First-principles data

compound & space group & experiment & theory & result \\
\hline
NaSe & P-62m, No. 189 & - & HSE06 & computed direct band gap 1.90 eV \\
RbMnH3 & Pm-3m & - & r2SCAN+rVV10 & computed direct band gap 2.47 eV \\
Li5V2Si2O10 & Pmm2 & - & r2SCAN+U & computed direct band gap 1.05 eV \\
KMgCl3 & Pnma & - & HSE06 & computed direct band gap 6.27 eV \\
CsNO2 & P3121, No. 152 & - & r2SCAN+rVV10 & computed direct band gap 2.62 eV \\
HK & Fm-3m, No. 225 & - & PBE & computed direct band gap 3.43 eV \\
Ba(IO3)2 & Pa-3 & Ba(IO3)2 (C2/c): density 5.23 g/cm³ (293 K) & HSEsol & computed direct band gap 5.25 eV; computed band gap including spin-orbit coupling 4.98 eV; D_calc 3.98 g/cm3; E_hull (compound itself excluded from the hull) 93 meV atom⁻¹ \\
AlCs4CuTe4 & I222, No. 23 & - & r2SCAN & computed direct band gap 2.16 eV \\
Al2CuLiSe4 & Pc, No. 7 & - & HSE06 & computed direct band gap 3.06 eV \\
CoO & P63/mmc, No. 194 & CoO (Fm-3m): density 6.46 g/cm³ & HSE06 & computed direct band gap 3.72 eV; D_calc 6.46 g/cm3 \\
Be4Cl3F5 & P1, No. 1 & - & HSE06 & computed direct band gap 8.08 eV \\
I2ORb4 & I4/mmm, No. 139 & - & HSE06 & computed direct band gap 1.99 eV \\
F4Li2Mn & P1, No. 1 & - & r2SCAN & computed direct band gap 3.19 eV \\
CmTlPb2Po4 & I4/mmm, No. 139 & - & r2SCAN & computed direct band gap 0.66 eV \\
HgAs2 & Pna21 & - & HSE06 & computed direct band gap 0.99 eV \\
AuNa3Se2 & R-3c, No. 167 & - & HSEsol & computed direct band gap 3.50 eV; D_calc 4.60 g/cm3; E_hull (compound itself excluded from the hull) -28 meV atom⁻¹ \\
KAg2SI & Fmm2 & - & HSE06 & computed direct band gap 2.00 eV \\
LiLaS2 & I-4m2 & - & HSE06 & computed direct band gap 1.91 eV; D_calc 3.97 g/cm3 \\
Bi2CdCs4 & P42/mnm, No. 136 & - & r2SCAN+rVV10 & computed direct band gap 0.76 eV \\
F5MnV & C2/c, No. 15 & - & r2SCAN+U & computed direct band gap 1.66 eV \\
Sr4As2O & I4/mmm & - & HSE06 & computed direct band gap 1.90 eV \\
Ir2TeI4 & P-1 & - & HSE06 & computed direct band gap 1.95 eV \\
AlF5K2 & P4/mmm, No. 123 & AlF5K2 (AlF5K2-3, orthorhombic Pbcn): density 2.97 g/cm³ (single crystal, 293 K, X-ray density, single-crystal X-ray diffraction) & HSE06 & computed direct band gap 8.54 eV; D_calc 2.50 g/cm3 \\
IrSbSe & Pca21, No. 29 & - & HSE06 & computed direct band gap 1.97 eV \\
Zn2As2O7 & C2/m & - & HSE06 & computed direct band gap 4.68 eV \\
Bi2CaMgMn & P-3m1, No. 164 & - & r2SCAN & computed direct band gap 0.90 eV \\
BaO3Te & P21/m, No. 11 & smallest direct gap 3.8 eV (powder, diffuse reflectance) & HSE06 & computed direct band gap 3.88 eV \\
NaPd2AlO6 & P-31m & - & r2SCAN+rVV10 & computed direct band gap 2.41 eV \\
SSc2Se4Zr & C2/m, No. 12 & - & HSE06 & computed direct band gap 1.43 eV \\
Lu2BiO4Br & P4mm & - & r2SCANh & computed direct band gap 3.37 eV; D_calc 8.73 g/cm3; E_hull (compound itself excluded from the hull) 55 meV atom⁻¹ \\
BeCu2Se4Si & I-4, No. 82 & - & HSE06 & computed direct band gap 2.37 eV \\
AuPSe & R-3, No. 148 & - & HSE06 & computed direct band gap 1.99 eV \\